In the lab, BaSi (Cmcm) shows a formation enthalpy of -100.2 kJ/mol (powder, Knudsen effusion vapour pressures).
Q: What does r2SCANh give for orthorhombic BaSi in P212121, No. 19?
A: The heat of formation is -0.48 eV/atom.

Task: estimate the r2SCAN meta-GGA result for trigonal Ni2Zn2Ge in P-3m1, No. 164.
Answer: heat of formation -0.22 eV/atom

Q: What does r2SCAN+rVV10 give for orthorhombic Cs3Nb9Sb7 in Amm2, No. 38?
A: The heat of formation is -0.36 eV/atom.

Q: What does r2SCAN meta-GGA give for tetragonal Ho4Si3B8 in P4/mbm, No. 127?
A: The heat of formation is -0.60 eV/atom.

Q: What does r2SCAN+U+rVV10 give for monoclinic TiVO4 in C2/m, No. 12?
A: The heat of formation is -2.87 eV/atom.

Task: estimate the DFT (PBEsol) result for rhombohedral CoRh4Pd2 in R-3m, No. 166.
Answer: heat of formation 0.05 eV/atom

Q: What does r2SCAN meta-GGA give for eulytite (Bi4Si3O12)?
A: The heat of formation is -2.18 eV/atom.

Task: estimate the r2SCAN meta-GGA result for monoclinic Fe4Ir3Al in P21/m, No. 11.
Answer: heat of formation -0.33 eV/atom

Q: What does B3LYP give for cubic Ni16Si7PoO32 in P-43m, No. 215?
A: The heat of formation is -1.97 eV/atom.

Q: What does r2SCAN meta-GGA give for triclinic Li3CdSbO5 in P-1, No. 2?
A: The heat of formation is -1.84 eV/atom.

Task: estimate the r2SCAN meta-GGA result for rhombohedral Hf4O2N3 in R-3m, No. 166.
Answer: heat of formation -2.39 eV/atom

Task: estimate the r2SCAN meta-GGA result for orthorhombic Pd2Cd5 in Ibam, No. 72.
Answer: heat of formation -0.27 eV/atom

Task: estimate the r2SCAN meta-GGA result for tetragonal Ir2Au4Be2Al in I4/mmm, No. 139.
Answer: heat of formation -0.44 eV/atom

Task: estimate the r2SCAN+rVV10 result for orthorhombic TaI2Cl2 in Immm, No. 71.
Answer: heat of formation -1.11 eV/atom

Task: estimate the r2SCAN meta-GGA result for kappa-Co3AlC in Pm-3m.
Answer: heat of formation -0.10 eV/atom

Task: estimate the B3LYP result for BeCd7Si8As12P4 in P1.
Answer: heat of formation -0.20 eV/atom